Simulation summary

At the GGA-PBE level, NaFeCoAs₂ (P2₁/m) shows a net magnetization of 0.00 μB per atom.
According to r²SCAN+U, Cs2NiO3 (C2/m) has a net magnetization of 0.00 μB per atom.
According to r²SCAN+rVV10, AgMnCl3 (R3c) has a net magnetization of 0.00 μB per atom.
According to r²SCAN+D4, (PBr₄)(IBr₂) (P-42₁m) has a net magnetization of 0.00 μB per atom.
At the r²SCAN+rVV10 level, Cs₂HfI₆ (Fm-3m) shows a net magnetization of 0.00 μB per atom.
According to r²SCAN+U, MnAs₂O₆ (C2/c) has a net magnetization of 0.00 μB per atom.
At the r²SCAN+rVV10 level, Ba₂YGaTe₅ (Cmc2₁) shows a net magnetization of 0.00 μB per atom.
At the GGA-PBE level, CaPt₂Al (R-3m) shows a net magnetization of 0.00 μB per atom.
At the r²SCAN+rVV10 level, GeP (Fm-3m) shows a net magnetization of 0.00 μB per atom.
According to r²SCAN, V₂OsSi (P4₂/mmc) has a net magnetization of 0.00 μB per atom.
According to r²SCAN, Ta₂Ni₉Bi (I4/mmm) has a net magnetization of 0.00 μB per atom.
According to GGA-PBE, Fe₂NiGa (P4₂/mmc) has a net magnetization of 1.26 μB per atom. In experiments on Fe2NiGa (inverse Heusler, Hg2CuTi type, F-43m), the saturation moment per atom is 1.222 μB (SQUID magnetometry).
At the r²SCAN+U level, LiFe₂F₆ (P1) (remark: the magnetic order is undecided) shows a net magnetization of 0.22 μB per atom.
According to r²SCAN, Rb2O2 (P63/mmc) has a net magnetization of 0.00 μB per atom.
According to r²SCAN, W2Pt4Sb (P4/mmm) has a net magnetization of 0.00 μB per atom.
At the r²SCAN+U level, BaMo₂O₄ (P2₁/m) shows a net magnetization of 0.00 μB per atom.